Cd$_{5}$Ga$_{3}$ (Pmmm) by PET-MAD-S 1.6 (machine-learned potential) → atomic volume 20.5 A^3/atom
InGa$_{2}$AlP$_{4}$ (R3m) by DFT (PBEsol) → calculated band gap 1.23 eV
WMo$_{3}$S$_{8}$ (Pmm2) by PBE+D3(BJ) (remark: doubtful) → average electron effective mass 0.67 m_0
monoclinic hafnia (P2$_{1}$/c), -2% biaxial strain in the (001) plane by DFT (PBE) → length of lattice vector a 5.038 Å, cell length b 5.086 Å, c-axis length 5.416 Å, density 10.20 g/cm³, nearest-neighbor distance averaged over all atoms 2.051 Å, smallest first-neighbour distance of hafnium 2.014 Å; vs observed: HfO2 (P21/c): a = 5.117, b = 5.175, c = 5.291 Å (on the paper's own axes); unstrained HfO2 (monoclinic, baddeleyite type, P21/c): density 10.108 g/cm³ (298 K, X-ray density)
zinc-blende boron phosphide (F-43m), +3% uniaxial strain along [111] by GFN1-xTB (tight binding) → energy difference ΔE with respect to the unstrained lattice 11.55 meV/atom, uniaxial tensile stress (negative in compression) 10.12 GPa
LuGaAl$_{2}$O$_{6}$ (R3) by DFT (PBE) → elastic tensor component C$_{13}$ 94.04 GPa, elastic tensor component C$_{33}$ 276.7 GPa, elastic tensor component C$_{44}$ 76.43 GPa, Poisson's ratio (Voigt–Reuss–Hill average) 0.296, longitudinal wave speed c$_{L}$ in a polycrystal 6.763 km s⁻¹, polycrystalline transverse sound velocity 3.638 km s⁻¹
Ti$_{2}$MoAlC$_{2}$ (P6$_{3}$mc), -3% biaxial strain in the (11-20) plane, other dimensions held by r2SCAN meta-GGA → nearest-neighbor distance averaged over all atoms 2.169 Å, smallest first-neighbour distance of carbon 2.035 Å, maximum first-shell C–neighbour separation r$_{max}$ 2.167 Å
lithium iodide (Fm-3m) by rSCAN → atomic volume 27.5 A^3/atom; vs observed: volume 27.00 Å³/atom (diffraction)
orthorhombic CoNaSiO4 (Pnma) by PBE+U → maximum local spin moment 3.080 μB
ZrSnS$_{4}$, sheet, on the lattice of ZrSnSe4 by DFT (PBE) → calculated band gap 0.33 eV
B$_{2}$AlP$_{2}$As (P3m1), +1.2% uniaxial strain along [0001] by PET-MAD-S 1.6 (machine-learned potential) → wavenumber of the lowest-lying optical phonon at the Brillouin zone centre (negative if imaginary) 111.8 cm^-1
CoNiGeSi (Pmc21), +3.6% shear strain between [001] and [100] by DFT-LDA → DOS near E$_{F}$ (about ±0.2 eV) 0.350 states/eV per atom, energy difference ΔE with respect to the unstrained lattice 7.413 meV/atom, shear stress 5.493 GPa
GeSi3 (R3m), at 1 GPa by PET-OMAD-S (machine-learned potential) (remark: without LO-TO splitting) → maximum zone-center phonon frequency (no LO-TO splitting) 494 cm^-1; vs observed: Si0.75Ge0.25 (diamond-type random alloy, Fd-3m): highest zone-centre phonon 502 cm⁻¹ (film, 300 K, Raman scattering)
Tl$_{3}$SbS$_{3}$ (R3m) by DFT (PBE) → static dielectric constant ε$_{0}$ 20.7
InGaNAs (P3m1), +2.4% uniaxial strain along [0001], other dimensions held by DFT (PBEsol) → DOS near E$_{F}$ (about ±0.2 eV) 0.121 states/eV per atom, energy difference ΔE with respect to the unstrained lattice 5.668 meV/atom, uniaxial tensile stress (negative in compression) 4.075 GPa
Ag$_{5}$CdGe$_{2}$ (Pmm2) by PET-OMAD-S (machine-learned potential) (remark: without LO-TO splitting) → maximum zone-center phonon frequency (no LO-TO splitting) 175 cm^-1
Ce3In (Pm-3m) by DFT (PBEsol) → DOS near E$_{F}$ (about ±0.2 eV) 3.292 states/eV per atom, mean Fermi velocity ⟨v$_{F}$⟩ 1.244 10⁵ m/s, spin polarization near the Fermi level 34.01 %, maximum local spin moment 0.584 μB
trigonal SbNbAs2Cl2 (P3m1) by r2SCAN meta-GGA → DOS near E$_{F}$ (about ±0.2 eV) 0.651 states/eV per atom
MgCd$_{2}$O$_{3}$ (P-3m1), +1% biaxial strain in the (0001) plane by MACE-MPA-0 (machine-learned potential) (remark: without LO-TO splitting) → maximum zone-center phonon frequency (no LO-TO splitting) 484 cm^-1
InGa$_{2}$AlSb$_{4}$ (R3m) by PET-MAD-S 1.6 (machine-learned potential) (remark: without LO-TO splitting) → maximum zone-center phonon frequency (no LO-TO splitting) 315 cm^-1
rutile zinc difluoride, -3% uniaxial strain along [001] by DFT (PBE) (remark: without LO-TO splitting) → maximum zone-center phonon frequency (no LO-TO splitting) 485 cm^-1; vs observed: unstrained ZnF2 (rutile, P42/mnm): highest zone-centre phonon 522 cm⁻¹ (B2g Raman)
NbN (I41md) by PET-OMAD-S (machine-learned potential) → wavenumber of the lowest-lying optical phonon at the Brillouin zone centre (negative if imaginary) 187.8 cm^-1
HfZrMo$_{4}$N$_{6}$ (P3m1), +0.8% biaxial strain in the (0001) plane by PET-OMat-S (machine-learned potential) → atomic volume 10.8 A^3/atom
rutile-type silicon dioxide, -1.2% uniaxial strain along [110] by HSE06@PBE → calculated min. direct gap 7.631 eV; vs observed: unstrained SiO2 (P42/mnm): optical gap 8.75 eV (single crystal, 290 K, optical absorption threshold)